DFT results

Task: estimate the r2SCAN result for Mn5PdS8 (C2/m).
Answer: shear modulus G 22 GPa and elastic modulus 61 GPa

Q: What does r2SCAN give for ZrMnPt<sub>6</sub> (P4/mmm, #123)?
A: The shear modulus G is 94 GPa and the elastic modulus is 247 GPa.

Task: estimate the r2SCAN result for CaCu<sub>2</sub>Ga<sub>2</sub> (P4/nmm, #129).
Answer: shear modulus G 28 GPa and elastic modulus 75 GPa

Task: estimate the r2SCAN result for RbSn (I4<sub>1</sub>/acd, #142).
Answer: shear modulus G 8 GPa and elastic modulus 20 GPa

Q: What does r2SCAN+rVV10 give for TlIBr (Pnna)?
A: The shear modulus G is 4 GPa and the elastic modulus is 12 GPa.

Task: estimate the r2SCAN result for Pu<sub>2</sub>ZnGa<sub>3</sub> (P6<sub>3</sub>/mmc, #194).
Answer: shear modulus G 43 GPa and elastic modulus 108 GPa

Q: What does r2SCAN give for BaCu<sub>3</sub>O<sub>4</sub> (Cmmm, #65)?
A: The shear modulus G is 41 GPa and the elastic modulus is 106 GPa.

Q: What does r2SCAN give for BiMg<sub>2</sub>O<sub>4</sub> (Fd-3m, #227)?
A: The shear modulus G is 44 GPa and the elastic modulus is 119 GPa.

Task: estimate the r2SCAN result for Sc<sub>2</sub>Pd<sub>5</sub>Ag (Pbam, #55).
Answer: shear modulus G 71 GPa and elastic modulus 184 GPa

Task: estimate the r2SCAN+rVV10 result for Cu<sub>2</sub>ZnGeTeS<sub>3</sub> (Cm, #8).
Answer: shear modulus G 33 GPa and elastic modulus 87 GPa

Q: What does r2SCAN give for Pt2Sn (I4/mmm)?
A: The shear modulus G is 42 GPa and the elastic modulus is 117 GPa.

Task: estimate the r2SCAN+rVV10 result for CuGaSeS (Cc, #9).
Answer: shear modulus G 35 GPa and elastic modulus 93 GPa

Task: estimate the r2SCAN+U result for BaCo3(P2O7)2 (P21/c).
Answer: shear modulus G 46 GPa and elastic modulus 119 GPa

Task: estimate the r2SCAN result for MoAlGe (P3<sub>2</sub>12, #153).
Answer: shear modulus G 121 GPa and elastic modulus 296 GPa

Q: What does r2SCAN give for CrSbO<sub>4</sub> (I4<sub>1</sub>md, #109)?
A: The shear modulus G is 115 GPa and the elastic modulus is 295 GPa.

Q: What does r2SCAN+rVV10 give for Ag<sub>3</sub>TaSe<sub>4</sub> (P-43m, #215)?
A: The shear modulus G is 9 GPa and the elastic modulus is 25 GPa.

Q: What does r2SCAN+U give for LiMnVF<sub>6</sub> (P321, #150)?
A: The shear modulus G is 36 GPa and the elastic modulus is 95 GPa.

Q: What does r2SCAN give for CsCl-type SrO?
A: The shear modulus G is 34 GPa and the elastic modulus is 92 GPa.
Measurements on SrO (Fm-3m) find a Young's modulus of 142.3 GPa (300 K, Hill average of single-crystal elastic constants). Measurements on SrO (rocksalt, Fm-3m) find a shear modulus of 59 GPa.

Task: estimate the r2SCAN+rVV10 result for LiBiSnTe3 (P3m1).
Answer: shear modulus G 20 GPa and elastic modulus 50 GPa

Q: What does r2SCAN+U give for CrTaO<sub>4</sub> (I4<sub>1</sub>md, #109)?
A: The shear modulus G is 115 GPa and the elastic modulus is 296 GPa.
Measurements on CrTaO4 (alloy, P42/mnm) find a shear modulus of 107 GPa and a Young's modulus of 268 GPa.

Q: What does r2SCAN+rVV10 give for ordered Sn<sub>0.5</sub>Ge<sub>0.5</sub>Se (Pm, #6)?
A: The shear modulus G is 19 GPa and the elastic modulus is 48 GPa.

Task: estimate the r2SCAN result for CaGd<sub>2</sub>Te<sub>4</sub> (C2/m, #12).
Answer: shear modulus G 20 GPa and elastic modulus 48 GPa

Q: What does r2SCAN+rVV10 give for Sc<sub>2</sub>GeSe<sub>4</sub> (C2/m, #12)?
A: The shear modulus G is 31 GPa and the elastic modulus is 77 GPa.

Task: estimate the r2SCAN result for Ti<sub>5</sub>FeSb<sub>2</sub> (I4/mcm, #140).
Answer: shear modulus G 61 GPa and elastic modulus 158 GPa